r²SCAN gives Mg₆O₈Ti in Fm3̄m, No. 225 (remark: without LO-TO splitting) a top optical phonon of 671 cm-1.
GGA-PBEsol gives PdRu₇ in Im3̄m, No. 229 (on the lattice of Fe7Pd) (remark: without LO-TO splitting) a top optical phonon of 352 cm-1.
r²SCAN gives Cs₂F₆GaLi in Fm3̄m, No. 225 (remark: without LO-TO splitting) a top optical phonon of 475 cm-1.
GGA-PBEsol predicts that Ag₂BaSnTe₄ in I222, No. 23 (remark: without LO-TO splitting) has a top optical phonon of 181 cm-1.
rVV10 predicts that FI in Cmcm, No. 63 (remark: doubtful: it relaxed to a cell whose proportions differ from the given one's by over 8%; without LO-TO splitting) has a top optical phonon of 399 cm-1.
SevenNet-0 (machine-learned potential) predicts that Fe₅W in P6̄2m, No. 189 (remark: without LO-TO splitting) has a top optical phonon of 254 cm-1.
In experiments on unstrained ILiO3 (P63), the highest zone-centre phonon is 848 cm⁻¹ (single crystal, E1 polar mode, Raman). GGA-PBEsol predicts that ILiO₃ in P6₃, No. 173 (+1.6% biaxial strain in the (0001) plane, other dimensions held) (remark: without LO-TO splitting) has a top optical phonon of 775 cm-1.
HSEsol gives AuMoV₂ in P4/mmm, No. 123 (on the lattice of Ti2MoAu) (remark: without LO-TO splitting) a top optical phonon of 269 cm-1.
HSE06 gives Ba4GeP in P4/mmm (remark: without LO-TO splitting) a top optical phonon of 184 cm-1.
In experiments on unstrained O4WZn (wolframite, monoclinic, P2/c), the highest zone-centre phonon is 908 cm⁻¹ (powder, 300 K, Raman scattering). r²SCAN gives sanmartinite (O₄WZn) (+2.4% uniaxial strain along [001]) (remark: without LO-TO splitting) a top optical phonon of 900 cm-1.
SevenNet-l3i5 (machine-learned potential) predicts that Ag₂Al₂STe₃ in C2, No. 5 (at 1.5 GPa) (remark: without LO-TO splitting) has a top optical phonon of 390 cm-1.
r²SCAN gives MgPb₃Se₅Sn in R3m, No. 160 (remark: without LO-TO splitting) a top optical phonon of 233 cm-1.
SevenNet-0 (machine-learned potential) gives AuCa₂ in I4/mmm, No. 139 (remark: without LO-TO splitting) a top optical phonon of 170 cm-1.
GGA-PBEsol gives Al₃As₂GaP₂ in Amm2, No. 38 (+1.6% uniaxial strain along [100]) (remark: without LO-TO splitting) a top optical phonon of 417 cm-1.
GGA-PBEsol predicts that Ca₂LaNbO₆ in R3, No. 146 (+2% biaxial strain in the (0001) plane) (remark: without LO-TO splitting) has a top optical phonon of 700 cm-1.
GGA-PBEsol predicts that InLuScZn in I4/mmm, No. 139 (-3% biaxial strain in the (110) plane) (remark: without LO-TO splitting) has a top optical phonon of 215 cm-1.
GGA-PBEsol predicts that CrNiSe2 in P-31m (remark: not the ground state; without LO-TO splitting) has a top optical phonon of 234 cm-1.
GGA-PBEsol predicts that Hf₃InTi in Imm2, No. 44 (+3% uniaxial strain along [100]) (remark: without LO-TO splitting) has a top optical phonon of 221 cm-1.
Experiment gives AsIn (F-43m) a highest zone-centre phonon of 215 cm⁻¹ (polycrystal, far-infrared reflectivity). HSE06+D3(BJ) gives AsIn in P4/nmm, No. 129 (remark: without LO-TO splitting) a top optical phonon of 198 cm-1.
PET-MAD-S 1.6 (machine-learned potential) gives Pb₄SSe₂Te in P4/mmm, No. 123 (-0.5% biaxial strain in the (001) plane) (remark: without LO-TO splitting) a top optical phonon of 182 cm-1.
HSE06 predicts that CCr₂Ga in R3m, No. 160 (remark: without LO-TO splitting) has a top optical phonon of 734 cm-1.
r²SCAN gives Ti2CuGe in P4/mmm (+1% biaxial strain in the (001) plane, other dimensions held) (remark: doubtful: differences from other cells or methods may come from unequal k-meshes, smearings or other settings; without LO-TO splitting) a top optical phonon of 319 cm-1.
HSE06 gives BaBiSe3 in C2/m (remark: without LO-TO splitting) a top optical phonon of 253 cm-1.
PET-OMAD-S (machine-learned potential) gives BiNa₃S₄ in I4̄2m, No. 121 (remark: without LO-TO splitting) a top optical phonon of 321 cm-1.